First-principles data

Task: estimate the r2SCAN meta-GGA result for triclinic HgNa2Br2I2 (P1, no. 1).
Answer: mean electron effective mass 0.55 electron masses

Q: What does r2SCAN meta-GGA give for orthorhombic Ni4CoMn (Pmm2, no. 25)?
A: The formation energy is -0.07 eV per atom.

Task: estimate the r2SCAN meta-GGA result for monoclinic CuMgKS2 (P2/c, no. 13) (under an applied pressure of 4.5 GPa).
Answer: volume 20.4 Å³ per atom

Q: What does DFT (PBEsol) give for trigonal Zn2In7 (P-31m, no. 162)?
A: The volume is 23.4 Å³ per atom.

Task: estimate the optB86b-vdW+U result for scheelite-type MoCaO4 (under biaxial strain of +2% in the (001) plane).
Answer: calculated band gap 3.52 eV
In experiments on unstrained MoCaO4 (I41/a), the band gap is 3.87 eV (powder, optical band gap).

Q: What does rVV10 give for trigonal Ga2Mg2S5 (P-3m1, no. 164) (remark: without LO-TO splitting)?
A: The highest zone-center phonon frequency is 437 cm⁻¹.

Q: What does PET-OMat-S (machine-learned potential) give for monoclinic CaSrGe2Se4 (P2/m, no. 10) (under biaxial strain of +2.4% in the (001) plane)?
A: The volume is 26.9 Å³ per atom.

Task: estimate the HISS result for orthorhombic SiCN2 (Pmn21, no. 31).
Answer: calculated band gap 3.49 eV